DFT results

[DFT-r2SCAN] GdTa3O9 (space group C2/m): E_form = -3.3 eV atom⁻¹
[DFT-r2SCAN] ZnBe3Se4 (space group P-43m): E_form = -0.9 eV atom⁻¹
[r2SCAN+U] cubic perovskite RbUO3: E_form = -3.2 eV atom⁻¹; vs experimental value: formation enthalpy -1521 kJ/mol, or -3.153 eV/atom (298.15 K, solution calorimetry)
[DFT-r2SCAN] GdVO4 (space group I41/a): E_form = -3.2 eV atom⁻¹